Relaxed structures from a DFT study of interstitial Pd in As2Te3 (C2/m)

They can include metastable forms and reference structures, such as a clean host or a free molecule. Learned potentials proposed many of the starting structures, and made any amorphous part.

A periodic cell (As20PdTe30, charge +2, atomic moments summing to 1.3 μB), relaxed in r2SCAN+rVV10:
51
Lattice="-0.8559 0 9.9521 7.3066 -10.0542 0.0239 7.3066 10.0542 0.0239" pbc="T T T"
Te 12.701 0.004 0.296
Te 5.501 1.994 0.376
Te 5.442 5.951 0.401
Te 5.119 -6.095 0.507
Te 5.274 -1.997 0.512
As 9.774 4.123 1.264
As 10.179 -4.13 1.429
As 2.679 -1.866 1.358
As 10.275 -0.229 1.495
As 2.994 2.047 1.478
Te 7.204 8.245 2.534
Te 7.581 -7.955 2.644
Te 7.444 -4.106 2.743
Te 7.497 -0.102 2.923
Te 7.201 4.151 2.851
Te 10.969 -2.094 3.422
Te 11.827 1.968 3.365
Te 3.685 4.005 3.427
Te 3.312 -4.048 3.468
Te 3.506 -0.096 3.453
Pd 9.688 3.422 3.856
As 8.037 6.269 4.142
As 0.96 0.013 4.159
As 8.486 -6.009 4.294
As 8.462 -2.166 4.278
As 8.4 1.569 4.774
As 12.439 0.391 5.464
As 5.374 -5.875 5.836
As 5.589 1.915 5.793
As 5.467 -2.062 5.923
As 5.406 6.01 5.854
Te 9.951 0.11 6.388
Te 10.171 -4.067 6.62
Te 2.929 -2.038 6.639
Te 2.995 1.924 6.562
Te 10.115 4.104 6.562
Te 6.243 -7.971 7.177
Te 6.421 3.946 7.305
Te 6.328 8.001 7.309
Te 6.331 -4.009 7.52
Te 6.39 -0.059 7.457
As 3.642 3.89 8.478
As 3.601 0.015 8.571
As 10.735 2.149 8.559
As 3.539 -3.879 8.68
As 11.116 -2.165 8.698
Te 8.195 6.21 9.46
Te 8.432 -6.12 9.621
Te 1.045 0.084 9.575
Te 8.236 1.978 9.627
Te 8.457 -2.045 9.71

A periodic cell (As20PdTe30, charge +4), relaxed in r2SCAN+rVV10:
51
Lattice="-0.8559 0 9.9521 7.3066 -10.0542 0.0239 7.3066 10.0542 0.0239" pbc="T T T"
Te 5.353 -6.124 0.2
Te 5.497 -2.101 0.215
Te 12.499 -0.024 0.4
Te 5.452 1.973 0.444
Te 5.372 6.091 0.47
As 2.917 -2.059 1.273
As 10.14 4.059 1.326
As 9.978 -0.057 1.365
As 2.868 2.096 1.368
As 10.12 -4.039 1.658
Te 7.472 -4.509 2.674
Te 7.615 8.041 2.73
Te 7.606 -8.25 2.822
Te 7.578 4.074 2.869
Te 7.288 -0.636 3.029
Te 3.821 -4.066 3.18
Te 10.995 1.935 3.189
Te 11.132 -2.07 3.364
Te 3.833 -0.001 3.446
Te 3.737 3.926 3.421
As 8.666 6.089 4.246
As 8.548 -6.287 4.318
As 1.28 -0.134 4.301
Pd 6.383 -2.837 4.404
As 8.78 2.34 4.509
As 8.861 -1.803 4.744
As 5.161 -6.333 5.508
As 4.849 -1.356 5.52
As 12.395 -0.17 5.713
As 5.299 2.247 5.794
As 5.296 6.043 5.792
Te 9.913 3.951 6.392
Te 2.568 -2.013 6.601
Te 9.842 -0.056 6.572
Te 6.263 -4.268 6.678
Te 10.112 -4.142 6.684
Te 2.811 2.069 6.677
Te 6.117 -8.213 7.11
Te 6.285 0.155 7.165
Te 6.212 8.071 7.248
Te 6.331 4.132 7.35
As 3.674 -3.86 8.368
As 3.596 0.187 8.632
As 10.782 -2.171 8.674
As 10.797 1.958 8.651
As 3.673 4.1 8.699
Te 8.433 6.098 9.525
Te 1.063 0.082 9.596
Te 8.23 1.903 9.573
Te 8.37 -6.063 9.669
Te 8.273 -2.25 9.663

A periodic cell (As20PdTe30), relaxed in r2SCAN+rVV10:
51
Lattice="-0.8559 0 9.9521 7.3066 -10.0542 0.0239 7.3066 10.0542 0.0239" pbc="T T T"
Te 5.401 -6.21 0.254
Te 5.554 -2.108 0.252
Te 5.415 2.034 0.398
Te 12.568 -0.078 0.462
Te 5.327 6.09 0.45
As 3.062 -2.143 1.291
As 2.854 2.089 1.305
As 10.204 4.005 1.282
As 10.048 -0.004 1.46
As 10.047 -3.969 1.579
Te 7.405 -4.459 2.576
Te 7.299 0.163 2.745
Te 7.49 4.145 2.695
Te 7.545 -8.282 2.798
Te 7.599 7.998 2.812
Te 3.821 -4.145 3.324
Te 3.833 0.014 3.434
Te 10.875 1.946 3.35
Te 3.664 3.978 3.385
Te 10.596 -2.09 3.484
As 8.472 -6.24 4.222
As 8.396 2.146 4.181
As 1.315 -0.132 4.299
As 8.617 6.019 4.263
Pd 6.261 -3.139 4.465
As 8.182 -1.618 4.494
As 4.891 -1.421 5.467
As 5.452 -6.263 5.758
As 12.56 -0.11 5.796
As 5.315 2.201 5.795
As 5.3 6.037 5.795
Te 10.226 3.919 6.527
Te 10.105 -4.094 6.637
Te 2.675 -2.056 6.64
Te 10.043 -0.104 6.566
Te 2.841 2.027 6.655
Te 6.389 -4.202 7.079
Te 6.335 0.13 7.146
Te 6.311 -8.27 7.32
Te 6.335 4.129 7.341
Te 6.25 8.02 7.318
As 3.841 -4.079 8.375
As 10.844 1.938 8.535
As 3.655 0.107 8.601
As 3.573 4.15 8.618
As 10.789 -2.067 8.684
Te 8.315 1.972 9.535
Te 8.518 6.047 9.545
Te 8.32 -6.126 9.568
Te 8.256 -2.107 9.644
Te 1.149 -0.063 9.622

A periodic cell (As20PdTe30, charge +4), relaxed in r2SCAN+rVV10:
51
Lattice="-0.8559 0 9.9521 7.3066 -10.0542 0.0239 7.3066 10.0542 0.0239" pbc="T T T"
Te 5.504 2.103 0.321
Te 5.361 -2.031 0.389
Te 5.308 6.128 0.362
Te 5.395 -6.018 0.511
Te 12.663 -0.064 0.544
As 10.121 3.901 1.048
As 2.838 -1.917 1.417
As 10.098 -4.046 1.524
As 10.059 -0.159 1.454
As 3.115 2.07 1.537
Te 7.284 -0.039 2.584
Te 7.005 4.042 2.677
Te 7.751 -8.087 2.891
Te 7.376 -4.071 2.857
Te 7.372 8.177 2.87
Te 3.803 -0.119 3.396
Te 12.197 2.091 3.398
Te 10.768 -1.849 3.525
Pd 9.724 3.446 3.458
Te 3.756 4.105 3.471
Te 3.242 -4.094 4.029
As 7.847 1.988 4.188
As 8.24 -1.963 4.262
As 7.857 6.063 4.344
As 8.501 -5.965 4.397
As 1.366 -0.104 4.448
As 5.69 -6.324 5.511
As 12.71 0.059 5.69
As 5.23 2.036 5.724
As 5.181 6.083 5.799
As 5.337 -2.035 5.868
Te 10.283 3.664 5.981
Te 10.195 0.436 6.478
Te 9.957 -3.918 6.671
Te 2.777 -2.01 6.712
Te 2.729 2.019 6.674
Te 6.217 4.047 7.194
Te 6.454 -8.153 7.279
Te 6.234 0.073 7.28
Te 6.211 8.007 7.335
Te 6.313 -4 7.351
As 3.52 0.037 8.455
As 10.849 -2.082 8.615
As 3.573 4.054 8.598
As 3.74 -3.985 8.682
As 11.085 1.813 8.732
Te 8.406 1.952 9.385
Te 8.369 5.975 9.648
Te 8.291 -2.007 9.721
Te 1.064 0.019 9.743
Te 8.38 -6.046 9.805

A periodic cell (As20PdTe30, charge +2), relaxed in r2SCAN+rVV10 with forces of up to 0.10 eV/Å left:
51
Lattice="-0.8559 0 9.9521 7.3066 -10.0542 0.0239 7.3066 10.0542 0.0239" pbc="T T T"
Te 5.533 -2.183 0.225
Te 5.397 2.038 0.288
Te 12.595 -0.023 0.418
Te 5.297 6.077 0.403
Te 5.416 -6.313 0.61
As 2.954 -2.061 1.272
As 2.881 2.196 1.334
As 10.031 -3.907 1.485
As 9.959 -0.013 1.549
As 10.096 3.823 1.544
Te 7.325 -0.04 2.611
Te 7.33 -4.144 2.703
Te 7.63 8.055 2.715
Te 7.559 -8.199 2.82
Te 7.399 4.034 2.759
Te 3.958 -0.045 3.301
Te 3.64 4.006 3.337
Te 10.71 -2.018 3.506
Te 10.805 1.975 3.494
Te 3.621 -4.265 3.73
As 8.437 -6.094 4.229
As 8.139 -2.032 4.176
As 1.427 -0.158 4.265
As 8.343 5.972 4.339
As 8.376 2.226 4.462
As 5.011 -1.648 5.259
As 5.011 2.088 5.53
As 5.281 6.111 5.732
As 5.872 -6.103 5.785
As 12.741 -0.035 5.896
Pd 3.998 -4.528 6.42
Te 2.719 -2.083 6.47
Te 10.026 -4.022 6.586
Te 10.19 -0.024 6.593
Te 2.601 1.961 6.642
Te 9.084 3.969 6.591
Te 6.197 0.097 6.892
Te 6.71 -4.056 7.094
Te 6.067 4.009 7.176
Te 6.331 7.983 7.345
Te 6.359 -8.142 7.458
As 3.616 0.158 8.441
As 10.845 -2.011 8.648
As 10.798 1.787 8.63
As 3.46 4.208 8.562
As 3.807 -4.311 8.916
Te 8.536 5.908 9.534
Te 8.256 -6.009 9.649
Te 8.308 -2.011 9.634
Te 1.154 -0.094 9.633
Te 8.279 1.915 9.668

A periodic cell (As40PdTe60, charge +2), relaxed in r2SCAN+rVV10:
101
Lattice="-14.6132 0 -0.0479 -6.4507 10.0542 -9.9761 -6.4507 -10.0542 -9.9761" pbc="T T T"
Te -14.737 -0.043 -19.751
As -17.216 -0.044 -18.565
Te -12.626 -2.001 -17.057
Te -12.684 2.065 -17.127
Te -19.837 0.016 -17.027
Te -23.742 0.026 -16.684
Te -15.607 1.852 -16.65
Te -16.347 -2.054 -16.644
Pd -17.585 3.488 -16.124
As -11.571 -4.039 -15.578
As -18.794 -2.056 -15.599
As -11.502 -0.085 -15.478
As -11.674 4.13 -15.545
As -19.051 1.798 -15.19
As -22.433 -1.994 -14.444
As -14.998 0.098 -14.428
As -22.36 2 -14.367
As -15.01 -4.008 -14.283
As -14.912 4.085 -14.195
Te -17.515 0.1 -13.569
Te -10.277 -6.047 -13.355
Te -17.499 -4.012 -13.367
Te -10.296 -1.989 -13.422
Te -10.215 2.015 -13.352
Te -10.296 6.012 -13.361
Te -17.43 4.097 -13.349
Te -21.395 -4.018 -12.945
Te -21.345 -0.03 -12.871
Te -21.332 4.031 -12.894
Te -14.047 -6.099 -12.82
Te -13.953 2.008 -12.778
Te -13.984 -2.073 -12.722
Te -13.939 6.111 -12.692
As -9.326 -8.091 -11.485
As -16.682 -6.063 -11.477
As -9.32 -4.067 -11.432
As -9.357 0.037 -11.418
As -16.635 2.052 -11.388
As -9.344 4.029 -11.415
As -9.274 8.027 -11.439
As -16.592 -2.069 -11.328
As -16.603 6.084 -11.331
Te -19.227 -6.028 -10.395
Te -11.928 -4.02 -10.43
Te -19.207 -1.992 -10.363
Te -19.176 2.035 -10.38
Te -11.883 -8.11 -10.347
Te -11.888 0.015 -10.341
Te -11.863 4.035 -10.314
Te -19.155 6.045 -10.332
Te -11.82 8.118 -10.237
Te -8.413 -6.018 -9.711
Te -15.733 -4.008 -9.66
Te -8.419 -2.026 -9.679
Te -15.703 0.017 -9.663
Te -8.375 2.006 -9.686
Te -8.325 6.025 -9.698
Te -15.682 -7.985 -9.643
Te -15.669 3.998 -9.644
Te -15.646 8.089 -9.619
As -11.02 -6.019 -8.799
As -18.191 -8.024 -8.707
As -10.971 -1.977 -8.697
As -18.309 -4.019 -8.618
As -18.257 -0.002 -8.641
As -10.878 2.057 -8.562
As -18.232 4.044 -8.603
As -10.844 6.044 -8.579
As -18.213 8.082 -8.58
Te -13.649 -1.854 -7.251
Te -13.653 -5.938 -7.115
Te -6.296 -3.979 -7.12
Te -6.266 0.026 -7.146
Te -13.529 2.07 -7.146
Te -6.214 4.026 -7.137
Te -13.471 6.052 -7.14
Te -17.399 -6.011 -6.669
Te -17.376 -2.012 -6.675
Te -17.332 1.997 -6.659
Te -9.97 4.009 -6.666
Te -17.295 6.026 -6.682
Te -10.172 -4.006 -6.576
Te -10.04 -0.041 -6.647
As -12.71 -3.849 -5.739
As -12.512 0.048 -5.689
As -5.213 -1.967 -5.634
As -5.171 2.011 -5.626
As -12.407 4.043 -5.625
As -16.019 -4.074 -4.461
As -16.025 -0.025 -4.503
As -16.025 3.999 -4.499
As -8.675 1.977 -4.418
As -8.625 -2.046 -4.33
Te -3.825 -0.02 -3.371
Te -11.107 1.99 -3.378
Te -11.062 -1.998 -3.285
Te -14.935 -2.035 -2.973
Te -14.934 1.993 -2.986
Te -7.581 -0.008 -2.891
As -10.192 -0.058 -1.461
Te -12.723 -0.019 -0.4

A periodic cell (As20PdTe30, charge +1, atomic moments summing to 0.7 μB), relaxed in r2SCAN+rVV10:
51
Lattice="-0.8559 0 9.9521 7.3066 -10.0542 0.0239 7.3066 10.0542 0.0239" pbc="T T T"
Te 5.43 -6.011 0.339
Te 12.744 -0.03 0.34
Te 5.356 -2.003 0.407
Te 5.38 5.981 0.36
Te 5.362 1.971 0.509
As 2.753 1.975 1.33
As 10.165 -4.046 1.398
As 2.817 -2.036 1.383
As 10.261 -0.003 1.413
As 10.253 4.014 1.44
Te 7.308 -8.044 2.576
Te 7.323 7.993 2.623
Te 7.393 -4.017 2.691
Te 7.539 0.072 2.797
Te 7.509 3.909 2.775
Pd 5.538 1.958 3.285
Te 3.558 -3.957 3.441
Te 3.452 -0.021 3.397
Te 11.109 2.01 3.395
Te 3.534 3.987 3.375
Te 10.939 -2.098 3.461
As 8.291 -6.093 4.135
As 0.892 0.002 4.075
As 8.434 -2.069 4.232
As 8.349 6.053 4.192
As 8.68 1.994 4.314
As 5.296 -6.024 5.745
As 12.569 -0.012 5.744
As 5.317 6.031 5.727
As 5.37 -2.033 5.793
As 5.362 1.977 5.796
Te 2.835 1.98 6.498
Te 10.134 -4.091 6.625
Te 2.857 -1.982 6.589
Te 10.097 -0.018 6.611
Te 10.119 4.042 6.611
Te 6.293 -8.056 7.189
Te 6.357 4.035 7.232
Te 6.283 8.03 7.221
Te 6.317 -4.04 7.282
Te 6.382 -0.048 7.288
As 3.573 -0.073 8.543
As 10.895 2.017 8.528
As 3.559 4.027 8.498
As 3.594 -4.004 8.567
As 10.921 -2.053 8.585
Te 8.354 -6.039 9.544
Te 1.044 -0.032 9.512
Te 8.383 -1.995 9.633
Te 8.361 5.976 9.613
Te 8.413 2 9.673

A periodic cell (As20PdTe30), relaxed in r2SCAN+rVV10 with forces of up to 0.16 eV/Å left:
51
Lattice="-0.8559 0 9.9521 7.3066 -10.0542 0.0239 7.3066 10.0542 0.0239" pbc="T T T"
Te 5.356 -5.988 0.356
Te 5.328 -2.047 0.353
Te 5.397 1.993 0.41
Te 5.389 6.054 0.448
Te 12.693 0.072 0.506
As 2.809 -2.005 1.407
As 2.849 2.015 1.426
As 10.148 3.988 1.431
As 10.065 -4.007 1.534
As 10.123 0.004 1.46
Te 7.339 0.094 2.588
Te 7.383 -3.937 2.697
Te 7.436 4.072 2.673
Te 7.424 7.998 2.695
Te 7.457 -8.037 2.781
Te 3.642 -4.008 3.354
Te 10.857 -1.987 3.446
Te 3.586 0.002 3.381
Te 10.832 2.012 3.435
Te 3.756 4.012 3.363
As 8.309 2.019 4.144
As 8.337 -1.931 4.182
As 1.084 -0.053 4.163
As 8.45 6.037 4.222
As 8.804 -6.507 4.598
Pd 8.07 -4.305 5.233
As 5.202 -6.038 5.749
As 5.152 -1.996 5.736
As 5.253 2.052 5.79
As 5.479 6.046 5.815
As 12.676 -0.013 5.857
Te 2.689 -1.991 6.58
Te 10.174 -0.017 6.61
Te 2.755 2.007 6.63
Te 10.03 3.974 6.614
Te 10.276 -3.924 6.687
Te 6.201 -4.023 7.201
Te 6.228 -0.014 7.195
Te 6.298 -7.996 7.262
Te 6.347 4.001 7.293
Te 6.414 8.054 7.325
As 3.412 -4.067 8.503
As 10.886 1.988 8.607
As 3.585 4.102 8.639
As 10.94 -1.95 8.693
As 3.604 -0.067 8.675
Te 8.39 -2.002 9.611
Te 1.048 0.03 9.624
Te 8.36 1.998 9.61
Te 8.264 6.007 9.635
Te 8.358 -5.969 9.653

A periodic cell (As20PdTe30), relaxed in r2SCAN+rVV10:
51
Lattice="-0.8559 0 9.9521 7.3066 -10.0542 0.0239 7.3066 10.0542 0.0239" pbc="T T T"
Te 12.72 0.18 0.284
Te 5.559 6.127 0.262
Te 5.277 -5.94 0.435
Te 5.418 1.999 0.418
Te 5.347 -2.055 0.457
As 10.38 -3.886 1.335
As 10.215 0.018 1.296
As 2.852 1.937 1.308
As 10.07 4.039 1.466
As 2.757 -2.053 1.555
Te 7.412 8.461 2.56
Te 7.517 -0.106 2.72
Te 7.534 -7.797 2.782
Te 7.611 -3.966 2.819
Te 7.327 3.868 2.782
Te 11.145 -1.887 3.361
Te 3.648 0.056 3.397
Te 10.907 2.087 3.357
Te 3.844 4.005 3.441
Te 3.33 -3.926 3.461
As 1.138 0.203 4.178
As 8.436 1.883 4.21
As 8.623 -5.904 4.317
As 8.637 -1.993 4.28
As 8.23 5.655 4.514
Pd 6.291 7.158 4.478
As 4.91 5.445 5.469
As 5.239 -5.922 5.768
As 5.305 -2 5.792
As 12.748 0.228 5.787
As 5.332 1.828 5.808
Te 10.221 0.1 6.55
Te 2.808 -1.923 6.616
Te 10.031 4.129 6.575
Te 9.998 -3.98 6.665
Te 2.855 1.993 6.664
Te 6.391 8.223 7.087
Te 6.34 3.894 7.16
Te 6.312 -7.812 7.309
Te 6.252 -3.991 7.305
Te 6.348 -0.105 7.353
As 11.154 -1.964 8.411
As 3.591 -0.115 8.632
As 10.86 2.076 8.555
As 3.656 3.913 8.604
As 3.494 -3.952 8.652
Te 1.025 0.095 9.543
Te 8.461 -5.963 9.649
Te 8.526 -2.026 9.57
Te 8.329 2.053 9.553
Te 8.273 6.139 9.648

A periodic cell (As20PdTe30, charge +4), relaxed in r2SCAN+rVV10:
51
Lattice="-0.8559 0 9.9521 7.3066 -10.0542 0.0239 7.3066 10.0542 0.0239" pbc="T T T"
Te 5.531 -2.155 0.224
Te 5.392 2.038 0.26
Te 12.607 -0.04 0.413
Te 5.275 6.102 0.38
Te 5.407 -6.331 0.626
As 2.984 -2.059 1.257
As 2.85 2.211 1.26
As 10.029 -3.916 1.505
As 10.039 3.817 1.457
As 10.051 -0.041 1.562
Te 7.345 -0.063 2.665
Te 7.373 4.027 2.74
Te 7.601 8.046 2.731
Te 7.569 -8.215 2.826
Te 7.322 -4.158 2.752
Te 3.9 -0.005 3.285
Te 3.641 3.976 3.266
Te 10.737 -2.038 3.531
Te 10.808 2.045 3.506
Te 3.601 -4.299 3.772
As 8.432 -6.117 4.237
As 8.164 -2.055 4.224
As 1.393 -0.156 4.284
As 8.304 5.982 4.31
As 8.325 2.167 4.383
As 4.98 -1.585 5.182
As 5.094 2.189 5.621
As 5.307 6.107 5.745
As 5.875 -6.148 5.812
As 12.772 -0.015 5.876
Pd 3.954 -4.594 6.447
Te 2.751 -2.132 6.455
Te 10.218 0.014 6.545
Te 10.046 -4.013 6.574
Te 2.623 2.021 6.632
Te 9.128 3.875 6.674
Te 6.182 0.108 6.89
Te 6.647 -4.077 7.12
Te 6.088 4.083 7.302
Te 6.312 8.001 7.346
Te 6.375 -8.156 7.49
As 3.608 0.192 8.41
As 3.434 4.239 8.537
As 10.84 -2.002 8.618
As 10.829 1.795 8.635
As 3.857 -4.324 8.931
Te 8.558 5.876 9.472
Te 8.217 -5.952 9.632
Te 1.152 -0.124 9.628
Te 8.296 -1.969 9.666
Te 8.292 1.85 9.658

A periodic cell (As20PdTe30, charge +1, atomic moments summing to 0.7 μB), relaxed in r2SCAN+rVV10 with forces of up to 0.13 eV/Å left:
51
Lattice="-0.8559 0 9.9521 7.3066 -10.0542 0.0239 7.3066 10.0542 0.0239" pbc="T T T"
Te 5.542 -2.08 0.291
Te 5.371 2.032 0.275
Te 12.577 -0.03 0.407
Te 5.297 6.049 0.403
Te 5.41 -6.311 0.592
As 2.972 -2.063 1.338
As 2.834 2.19 1.313
As 10.026 -3.944 1.477
As 9.944 -0.004 1.53
As 10.128 3.875 1.54
Te 7.331 -0.012 2.634
Te 7.324 -4.154 2.676
Te 7.636 8.058 2.745
Te 7.55 -8.21 2.836
Te 7.439 4.028 2.812
Te 3.953 -0.027 3.329
Te 3.639 4.004 3.317
Te 10.702 -2.029 3.49
Te 10.876 1.962 3.458
Te 3.672 -4.212 3.555
As 8.438 -6.094 4.219
As 8.139 -2.032 4.15
As 1.423 -0.143 4.296
As 8.438 5.991 4.33
As 8.496 2.264 4.523
As 4.964 -1.655 5.277
As 5.012 2.104 5.603
As 5.817 -6.136 5.741
As 5.277 6.08 5.769
As 12.693 -0.066 5.88
Pd 4.011 -4.529 6.391
Te 2.663 -2.084 6.472
Te 10.028 -4.026 6.57
Te 10.145 -0.057 6.592
Te 2.575 1.98 6.643
Te 9.235 3.919 6.596
Te 6.162 0.083 6.915
Te 6.685 -4.087 7.042
Te 6.06 4.014 7.247
Te 6.319 7.976 7.35
Te 6.322 -8.159 7.403
As 3.556 0.138 8.47
As 3.467 4.189 8.542
As 10.766 1.784 8.6
As 10.825 -2.019 8.664
As 3.879 -4.246 8.911
Te 8.228 -6.015 9.645
Te 8.298 -2.02 9.625
Te 8.59 5.93 9.557
Te 1.118 -0.093 9.655
Te 8.265 1.914 9.654

A periodic cell (As20PdTe30, charge +4), relaxed in r2SCAN+rVV10 with forces of up to 0.10 eV/Å left:
51
Lattice="-0.8559 0 9.9521 7.3066 -10.0542 0.0239 7.3066 10.0542 0.0239" pbc="T T T"
Te 5.338 2.056 0.331
Te 5.494 -6.105 0.404
Te 5.495 -1.94 0.402
Te 12.653 -0.043 0.353
Te 5.334 6.032 0.492
As 10.001 -4.018 1.206
As 10.071 0.062 1.328
As 2.751 1.947 1.298
As 3.005 -2.043 1.474
As 10.312 4.055 1.499
Te 7.432 -4.023 2.721
Te 7.444 -8.035 2.819
Te 7.443 -0.013 2.816
Te 7.589 4.145 2.803
Te 7.59 7.925 2.817
Te 10.971 -1.959 3.244
Te 3.669 3.962 3.209
Pd 5.441 6.031 3.264
Te 3.834 -4.023 3.408
Te 3.647 0.071 3.464
Te 10.939 1.947 3.493
As 8.498 -5.931 4.253
As 8.493 -2.12 4.257
As 1.145 0.047 4.282
As 8.429 1.969 4.298
As 8.701 6.03 4.371
As 5.294 -6.034 5.747
As 5.299 -2.006 5.746
As 12.579 0.033 5.707
As 5.274 1.974 5.689
As 5.179 6.027 5.745
Te 9.923 -4.022 6.417
Te 10.093 -0.027 6.632
Te 2.785 2.037 6.61
Te 2.835 -2.035 6.68
Te 10.136 4.042 6.707
Te 6.272 -8.061 7.222
Te 6.322 -4.021 7.214
Te 6.272 0.012 7.23
Te 6.276 4.014 7.157
Te 6.277 8.041 7.153
As 10.858 -1.884 8.54
As 3.552 3.897 8.518
As 3.69 -4.021 8.596
As 3.637 -0.028 8.576
As 10.944 2.039 8.597
Te 8.309 -6.089 9.528
Te 8.31 -1.954 9.53
Te 1.07 -0.133 9.61
Te 8.375 2.136 9.637
Te 8.476 6.032 9.741

A periodic cell (As20PdTe30, charge +1, atomic moments summing to 0.7 μB), relaxed in r2SCAN+rVV10 with forces of up to 0.10 eV/Å left:
51
Lattice="-0.8559 0 9.9521 7.3066 -10.0542 0.0239 7.3066 10.0542 0.0239" pbc="T T T"
Te 5.448 -6.053 0.345
Te 5.452 -1.992 0.338
Te 12.679 -0.029 0.415
Te 5.38 2.039 0.389
Te 5.374 6.034 0.513
As 10.077 -4.021 1.369
As 2.969 -2.02 1.415
As 10.145 0.005 1.412
As 2.847 2.002 1.382
As 10.266 4.026 1.437
Te 7.335 -4.028 2.599
Te 7.384 -8.067 2.679
Te 7.371 0.029 2.673
Te 7.535 4.112 2.795
Te 7.542 7.953 2.795
Pd 5.551 6.044 3.295
Te 3.814 -4.028 3.378
Te 10.822 -2.011 3.414
Te 3.618 0.072 3.442
Te 3.536 4.018 3.387
Te 10.916 1.934 3.464
As 8.291 -6.004 4.138
As 8.272 -2.04 4.132
As 1.11 0.033 4.2
As 8.41 1.972 4.219
As 8.691 6.029 4.321
As 5.294 -6.048 5.746
As 5.294 -1.998 5.746
As 12.658 0.009 5.792
As 5.348 2.003 5.766
As 5.358 6.037 5.801
Te 10.139 -4.021 6.536
Te 2.818 -1.993 6.598
Te 10.156 -0.045 6.629
Te 2.848 2.056 6.608
Te 10.121 4 6.619
Te 6.309 -4.025 7.197
Te 6.314 -8.047 7.263
Te 6.312 0.002 7.261
Te 6.375 3.994 7.257
Te 6.379 8.075 7.265
As 3.603 -4.025 8.514
As 3.573 3.983 8.53
As 10.882 -1.969 8.562
As 3.622 0.025 8.576
As 10.921 1.986 8.603
Te 8.36 -6.047 9.555
Te 8.359 -2.003 9.552
Te 1.079 -0.044 9.609
Te 8.381 2.051 9.631
Te 8.424 6.03 9.679

A periodic cell (As20PdTe30, charge +3, atomic moments summing to 0.7 μB), relaxed in r2SCAN+rVV10:
51
Lattice="-0.8559 0 9.9521 7.3066 -10.0542 0.0239 7.3066 10.0542 0.0239" pbc="T T T"
Te 5.416 -6.154 0.333
Te 12.634 -0.007 0.32
Te 5.413 2.129 0.338
Te 5.325 6.045 0.298
Te 5.536 -2.005 0.47
As 10.028 -3.991 1.159
As 10.034 -0.027 1.159
As 2.854 1.945 1.297
As 10.165 4.085 1.316
As 3.058 -2.006 1.57
Te 7.607 -8.026 2.942
Te 7.462 -4.086 2.899
Te 7.464 0.068 2.9
Te 7.608 4.004 2.935
Te 7.571 8.047 2.937
Te 10.887 -2.015 3.08
Te 3.807 -4.05 3.439
Te 3.809 0.037 3.437
Te 11.217 2.016 3.492
Te 3.911 4.031 3.461
As 8.502 -2.011 4.266
As 1.328 0.024 4.343
As 8.656 -5.924 4.402
As 8.651 1.906 4.406
As 8.63 6.01 4.36
Pd 5.465 8.044 4.904
As 12.072 0.32 5.4
As 4.767 5.715 5.383
As 5.245 -5.972 5.704
As 5.25 1.961 5.708
As 5.324 -2.01 5.808
Te 9.771 -4.031 6.598
Te 9.769 0.019 6.595
Te 2.793 1.925 6.648
Te 10.101 4.117 6.675
Te 2.862 -2.013 6.751
Te 6.189 -8.165 7.008
Te 6.19 4.146 7.024
Te 6.26 -4.037 7.313
Te 6.257 0.018 7.314
Te 6.446 8.037 7.345
As 11.301 -2.012 8.506
As 10.825 2.073 8.478
As 3.517 3.961 8.462
As 3.685 -3.996 8.65
As 3.682 -0.02 8.643
Te 8.378 -2.01 9.442
Te 8.297 -6.169 9.523
Te 8.298 2.151 9.514
Te 1.095 -0.057 9.702
Te 8.398 6.089 9.73
